DFT results

P₃Sc₆Se₂Te [C2/m], constrained to the Sc₆As₃TeSe₂ lattice; r2SCAN; lowest optical phonon at the zone centre (negative if imaginary) 107.5 cm⁻¹
Cd₂GeO₁₀Si₃ [P-1]; PBEsol; lowest optical phonon at the zone centre (negative if imaginary) 67.11 cm⁻¹; mean electronic relative permittivity 3.750; long-wavelength refractive index (mean over directions) 1.937
InB3P2Sb2 [P3m1]; r2SCAN; lowest optical phonon at the zone centre (negative if imaginary) 56.60 cm⁻¹
rhombohedral LaAlO3 [R-3c]; r2SCAN; lowest optical phonon at the zone centre (negative if imaginary) 31.98 cm⁻¹; mean electronic relative permittivity 4.399; long-wavelength refractive index (mean over directions) 2.097; birefringence (extraordinary less ordinary index) -0.012; vs measured: electronic permittivity 4.51 (perovskite, single crystal, FTIR reflectivity with factorized TO-LO fit), refractive index 2 (at 1240 nm, spectroscopic ellipsometry)